Calculated properties

NbCu (P-6m2) by DFT-PBEsol → a 2.726 Å, lattice constant c 4.605 Å, crystallographic density D_x 8.764 g/cc, ⟨d_NN⟩ 2.726 Å
FeB-type lanthanum monosilicide, at 1 GPa by DFT-PBEsol → a 8.320 Å, lattice constant b 3.942 Å, lattice constant c 5.961 Å, crystallographic density D_x 5.673 g/cc, ⟨d_NN⟩ 2.789 Å, shortest La–neighbor distance in the first coordination shell 3.099 Å; vs lab value: LaSi (Pnma): a = 8.38, b = 3.99, c = 6.02 Å (diffraction, on the paper's own axes); LaSi (orthorhombic, Pnma) at ambient pressure: density 5.386 g/cm³ (X-ray density)
Cu2NiSn (F-43m, cubic), at 10 GPa by DFT-PBE → a 5.940 Å, crystallographic density D_x 9.651 g/cc, ⟨d_NN⟩ 2.572 Å, shortest Ni–neighbor distance in the first coordination shell 2.572 Å, first-shell Ni bond distance (max.) 2.572 Å, relative volume change -6.352 %
RbLiAu2 (P4/mmm, tetragonal) by DFT-PBEsol → a 3.332 Å, lattice constant c 7.829 Å, crystallographic density D_x 9.291 g/cc, ⟨d_NN⟩ 2.894 Å, shortest Au–neighbor distance in the first coordination shell 2.748 Å, first-shell Au bond distance (max.) 2.828 Å
Ni3Fe (R-3m, rhombohedral), at 9 GPa by DFT-PBEsol → a 2.426 Å, lattice constant c 23.90 Å, crystallographic density D_x 9.490 g/cc, ⟨d_NN⟩ 2.426 Å, shortest Fe–neighbor distance in the first coordination shell 2.426 Å, first-shell Fe bond distance (max.) 2.433 Å
Nb2WMoS8 (P-6m2, hexagonal) by rev-vdW-DF2 → a 3.244 Å, lattice constant c 24.42 Å, crystallographic density D_x 5.388 g/cc, ⟨d_NN⟩ 2.444 Å, shortest Mo–neighbor distance in the first coordination shell 2.426 Å, first-shell Mo bond distance (max.) 2.426 Å
WNb3Se7Te (P3m1, trigonal), +1.5% biaxial strain in the (0001) plane by r2SCAN+D3(BJ) → a 3.492 Å, lattice constant c 26.00 Å, crystallographic density D_x 6.910 g/cc, ⟨d_NN⟩ 2.608 Å, shortest Nb–neighbor distance in the first coordination shell 2.574 Å, first-shell Nb bond distance (max.) 2.792 Å
RuCo3NiSi10 (Cm, monoclinic) by DFT (r2SCAN) → a 12.62 Å, lattice constant b 3.767 Å, lattice constant c 9.362 Å, crystallographic density D_x 5.243 g/cc, ⟨d_NN⟩ 2.304 Å, angle β between the conventional lattice vectors a and c 118.5 °
Pb5Ge2Si5 (P3m1), at 8 GPa by DFT (LDA) → a 3.640 Å, lattice constant c 24.19 Å, crystallographic density D_x 7.906 g/cc, ⟨d_NN⟩ 2.474 Å, shortest Pb–neighbor distance in the first coordination shell 2.588 Å, first-shell Pb bond distance (max.) 3.171 Å
ScGaN2 (P4/mmm) by DFT (r2SCAN) → a 3.102 Å, lattice constant c 4.406 Å, crystallographic density D_x 5.590 g/cc, ⟨d_NN⟩ 2.193 Å, shortest Ga–neighbor distance in the first coordination shell 2.193 Å, first-shell Ga bond distance (max.) 2.203 Å
AgCuHg (Imma) by DFT-PBEsol → a 5.066 Å, lattice constant b 5.586 Å, lattice constant c 7.138 Å, crystallographic density D_x 12.23 g/cc, ⟨d_NN⟩ 2.674 Å
Y2GeSiO7 (Cm, monoclinic), -1% biaxial strain in the (001) plane by DFT-PBEsol → a 6.845 Å, lattice constant b 8.952 Å, lattice constant c 4.895 Å, crystallographic density D_x 4.414 g/cc, ⟨d_NN⟩ 1.780 Å, shortest O–neighbor distance in the first coordination shell 1.635 Å
In3AlGa2N6 (P31m) by DFT (LDA) → a 5.723 Å, lattice constant c 5.432 Å, crystallographic density D_x 6.411 g/cc, ⟨d_NN⟩ 1.952 Å
Mg5Zn2O7 (C2/m, monoclinic), +1.5% biaxial strain in the (100) plane by DFT-PBE → a 13.06 Å, lattice constant b 3.069 Å, lattice constant c 7.515 Å, crystallographic density D_x 4.334 g/cc, ⟨d_NN⟩ 2.120 Å, shortest O–neighbor distance in the first coordination shell 2.102 Å
Nb3Cr2FeB (Fd-3m, cubic) by DFT-PBE → a 11.62 Å
In4GaAl3N8 (Cm, monoclinic), +1% biaxial strain in the (001) plane by DFT-PBE → a 22.79 Å, lattice constant b 3.380 Å, lattice constant c 5.813 Å, crystallographic density D_x 5.542 g/cc, ⟨d_NN⟩ 1.993 Å, shortest Ga–neighbor distance in the first coordination shell 1.988 Å
InCu7O4 (P2/m, monoclinic) by DFT-PBE → a 4.421 Å, lattice constant b 5.940 Å, lattice constant c 6.832 Å, crystallographic density D_x 5.856 g/cc, ⟨d_NN⟩ 1.919 Å, angle β between the conventional lattice vectors a and c 99.70 °
ZnV2O6 (zinc metavanadate) (C2, monoclinic) by DFT-PBEsol → a 9.786 Å, lattice constant b 3.600 Å, lattice constant c 6.737 Å, crystallographic density D_x 3.715 g/cc, ⟨d_NN⟩ 1.737 Å, angle β between the conventional lattice vectors a and c 97.40 °; vs lab value: density 4.38 g/cm³ (single crystal, X-ray density)
CdSnSbBi (R3m) by DFT-PBE → a 4.759 Å, lattice constant c 22.92 Å, crystallographic density D_x 6.226 g/cc, ⟨d_NN⟩ 2.857 Å
W3Mo5N8 (C2/m), -2% uniaxial strain along [001] by DFT (r2SCAN) (remark: doubtful: the cell may not be fully relaxed) → a 12.45 Å, lattice constant b 2.855 Å, crystallographic density D_x 11.98 g/cc, ⟨d_NN⟩ 2.157 Å, shortest W–neighbor distance in the first coordination shell 2.154 Å, first-shell W bond distance (max.) 2.179 Å
Ga5Al3N8 (P3m1, trigonal), -0.5% uniaxial strain along [1-100] by DFT-PBEsol → a 3.145 Å, lattice constant c 20.48 Å, crystallographic density D_x 5.111 g/cc, ⟨d_NN⟩ 1.915 Å, shortest Al–neighbor distance in the first coordination shell 1.896 Å, first-shell Al bond distance (max.) 1.912 Å
Ge3Si (P3m1, trigonal) by DFT-PBE → a 4.008 Å, lattice constant c 13.17 Å, crystallographic density D_x 4.459 g/cc, ⟨d_NN⟩ 2.450 Å
rhombohedral barium titanate, +1.6% uniaxial strain along [0001] by DFT-PBEsol → a 5.648 Å, lattice constant c 7.067 Å, crystallographic density D_x 5.950 g/cc, ⟨d_NN⟩ 2.056 Å, shortest O–neighbor distance in the first coordination shell 1.874 Å, first-shell O bond distance (max.) 1.874 Å; vs lab value: unstrained BaTiO3 (R3m): a = 5.654, c = 6.954 Å (diffraction); unstrained BaTiO3 (tetragonal, P4mm): density 6.02 g/cm³ (calculated from crystal structure)
Sn4Ge9Si3 (Cm, monoclinic) by DFT-PBE → a 28.35 Å, lattice constant b 4.178 Å, lattice constant c 7.255 Å, crystallographic density D_x 4.845 g/cc, ⟨d_NN⟩ 2.513 Å, angle β between the conventional lattice vectors a and c 104.7 °